formula & symmetry & functional & average volume per atom [Å³/atom] & measured \\
\hline
ScGeO & P4/nmm & r2SCAN & 16 & - \\
tetragonal Hg1 Se4 Si1 Tl2 & #121 & r2SCAN+rVV10 & 27 & - \\
tetragonal Ni2 Sb2 Sm1 & #129 & r2SCAN & 20 & - \\
orthorhombic Ca1 I3 In1 & #63 & HSEsol & 38 & - \\
monoclinic Cu16 La7 O32 Sc1 & #5 & HSE06 & 12 & - \\
HoRuSi2 & P21/m & r2SCAN & 17 & - \\
NiSn(BO3)2 & R-3 & r2SCAN & 9 & - \\
monoclinic Ca3 Mo1 O6 & #14 & r2SCAN+rVV10 & 13 & - \\
cubic Co3 In7 & #229 & r2SCAN & 20 & - \\
Ba3Y4O9 & R32 & r2SCAN & 17 & - \\
Ba2BiInSe5 & Cmc21 & r2SCAN+rVV10 & 30 & volume = 30.29 Å³/atom (293 K, diffraction) \\
orthorhombic Al5 Fe6 Mn1 & #65 & r2SCAN & 13 & - \\
orthorhombic O3 Pb1 Tc1 & #74 & r2SCAN & 13 & - \\
hexagonal Er1 Mn6 Sn6 & #191 & r2SCAN & 19 & - \\
tetragonal Li4 Pd3 & #139 & r2SCAN & 13 & - \\
TbAsTe & Pnma & r2SCAN & 26 & - \\
arsenopyrite FeAsS & - & r2SCAN & 14 & volume = 14.62 Å³/atom (diffraction) \\
Mn3Ru & Cmcm & r2SCAN & 14 & - \\
Cu16Ga15CrSe24S8 & P1 & r2SCAN & 21 & - \\
trigonal F9 Ni2 Pb1 & #150 & r2SCAN & 13 & - \\
trigonal Cu8 Mg3 Zr1 & #156 & r2SCAN & 14 & - \\
thortveitite-type In₂Ge₂O₇ & - & r2SCAN & 13 & volume = 12.54 Å³/atom (diffraction) \\
Sc2Mg2Hf & P63/mmc & r2SCAN & 24 & - \\
orthorhombic LaInO3 & Pnma & PBEsol & 14 & volume = 13.97 Å³/atom (295 K, diffraction) \\
cubic Fe13 Ga3 & #221 & r2SCAN & 12 & - \\
Sc6ReO12 & R-3 & r2SCAN+rVV10 & 11 & - \\
monoclinic Sr₂ZnWO₆ & - & r2SCAN & 12 & volume = 12.52 Å³/atom (diffraction) \\
tetragonal Bi2 Pd1 Sr1 & #129 & r2SCAN+rVV10 & 28 & - \\
tetragonal PdS & - & r2SCAN & 17 & volume = 17.07 Å³/atom (diffraction) \\
monoclinic Nb2 Pd1 Te6 & #12 & vdW-DF-cx & 25 & - \\
tetragonal Mn2 Si2 U1 & #139 & r2SCAN & 17 & volume = 15.75 Å³/atom (diffraction) \\
cubic Cu1 Eu2 H6 & #225 & r2SCAN & 11 & - \\